C10H14Cl2N2O2Pd (P-1): calculated and measured properties

Volume. Calculations give 10.06 Å³/atom with r2SCAN+rVV10. In the lab it is 10.89 Å³/atom (296 K, diffraction).